Formula & Symmetry & System & Theory & Remark & Result & expt. \\
\hline
Hf3Zr2S6Se4 & P3m1 & at 2 GPa & rVV10 & - & volume 23 Å³ per atom & - \\
CaWO4 & P2/c & - & r2SCAN meta-GGA & without LO-TO splitting & highest zone-center phonon 911 cm⁻¹ & CaWO4 (I41/a): highest zone-centre phonon = 910 cm⁻¹ (spontaneous Raman) \\
NiSn2Pb2 & Immm & - & GGA-PBEsol & doubtful: the cell and its end members may not have kept one structure & energy of mixing from NiSn4 and NiPb4 in the I4/mmm structure -0.076 meV/atom & - \\
Y3AuAg2 & P-3m1 & - & r2SCAN meta-GGA & - & resistivity from phonons at 300 K (in the basal plane) 25.69 μΩ cm; resistivity from phonons at 300 K (along c) 26.83 μΩ cm; electron-phonon coupling constant λ 0.425; electrons' mean free path at 300 K 5.390 nm & - \\
KLaZr2O6 & Imm2 & - & MACE-MPA-0+D3(BJ) (machine-learned potential) & without LO-TO splitting & highest zone-center phonon 740 cm⁻¹ & - \\
HfZrGe2O8 & Cm & - & SevenNet-0+D3(BJ) (machine-learned potential) & without LO-TO splitting & highest zone-center phonon 764 cm⁻¹ & - \\
MoSi2-type Ti2Pd & I4/mmm & biaxial ε_∥ = -4.5%, (100) plane & DFT-LDA & - & calculated band gap 0.0 eV & - \\
Mg2Zn3Se3Te2 & Cm & - & GGA-PBEsol & - & formation energy -0.7 eV per atom & - \\
In2Al5As7 & I-4m2 & - & rMS-RPBEl & - & hole mass (harmonic mean over directions) 0.234 m_e & - \\
SnGe3Se2Te2 & R3m & - & HISS & - & calculated smallest direct gap 0.875 eV & - \\
InGa6AlN8 & P-42m & - & HISS+SOC & - & calculated band gap 3.6 eV & - \\
BeCd2Te3 & P3m1 & biaxial ε_∥ = -2.4%, (0001) plane & PBEsol+D3(BJ) & - & volume 28 Å³ per atom & - \\
Cu3Sn & P63/mmc & biaxial ε_∥ = +1%, (0001) plane & PET-OMAD-S (machine-learned potential) & - & energy relative to the unstrained cell 1.192 meV/atom; mean in-plane stress, positive in tension 1.335 GPa & - \\
NbRh & P4/mmm & [100], [001] shear strain component = +3.6% & r2SCAN meta-GGA & - & lowest optical phonon at the zone centre (negative if imaginary) 148.4 cm⁻¹ & - \\
Zn2GeSiP4 & I-42m & constrained to the Zn2GeSiAs4 lattice & HSE06 hybrid DFT & - & calculated smallest direct gap 0.834 eV & - \\
CuAl & Pmma & - & r2SCAN meta-GGA & - & bulk modulus 131 GPa & - \\
Ti4TaCo3 & P4/mmm & +1.6% strain applied along the [110] axis & optB86b-vdW & - & volume 14 Å³ per atom & - \\
InAlMo2O8 & P-3m1 & biaxial ε_∥ = +0.5%, (0001) plane & HSE06 hybrid DFT & - & calculated smallest direct gap 4.125 eV & - \\
chalcopyrite CuGaS2 & - & - & HSE06 hybrid DFT & - & highest zone-centre vibration of the computed cell 364.0 cm⁻¹ & - \\
TaN & I41md & +1.6% biaxial strain in the (001) plane & HSE06 hybrid DFT & - & calculated band gap 1.1 eV & unstrained TaN (ε, hexagonal B35): band gap = 0 eV (a metal, no gap) \\
Al2HfZn3 & P4/mmm & - & r2SCAN meta-GGA & - & density 7.447 g/cm³; mean distance to the nearest neighbour 2.709 Å; lattice constant a 3.254 Å; lattice constant c 9.027 Å; mean distance from the Al site to its 14 nearest neighbours 2.885 Å & - \\
body-centered cubic Nb & - & under biaxial strain of +2% in the (001) plane, other dimensions fixed & DFT-LDA & - & density of states within about 0.2 eV of the Fermi level 1.575 states/eV per atom; mean Fermi velocity 5.425 10⁵ m/s; energy relative to the unstrained cell 17.54 meV/atom; mean in-plane stress, positive in tension 7.704 GPa & - \\
Sc3PtZn3Si2 & P-62m & - & GGA-PBEsol & - & formation energy -0.8 eV per atom & - \\
Zr3Ta2Al & Cmmm & - & MS-PBEl & doubtful: the cell and its end members may not have kept one structure & energy of mixing from Ta5Al and Zr5Al in the Cmmm structure 99.52 meV/atom & - \\
NaAg3ZrSe4 & P-43m & +2% biaxial strain in the (111) plane, other dimensions held & M08-HX & - & calculated band gap 4.3 eV & - \\
MgCd3Ge8 & R-3m & - & PBEsol+D3(BJ) & - & density of states within about 0.4 eV of the Fermi level 0.297 states/eV per atom & - \\
In3GaP2Sb2 & R3m & - & GGA-PBEsol & - & bulk modulus 55 GPa & - \\
MgZnS2 & I-42d & - & mBEEF & - & formation energy -1.3 eV per atom & - \\
Cu4GaAl3 & P4/mmm & - & r2SCAN meta-GGA & - & calculated band gap 0.0 eV & - \\
AcZn2VN4 & I-42m & - & HSE06 hybrid DFT & - & calculated smallest direct gap 2.735 eV & - \\
Ni6In5Sn & R32 & [0001], [1-100] shear strain component = +0.75% & r2SCAN meta-GGA & - & density of states within about 0.4 eV of the Fermi level 0.508 states/eV per atom; energy relative to the unstrained cell 0.146 meV/atom; shear stress 0.357 GPa & - \\
Zr3Ir6Fe2Co & C2/m & - & LDA (VWN) & - & magnetic moment 0.3 μB per atom & - \\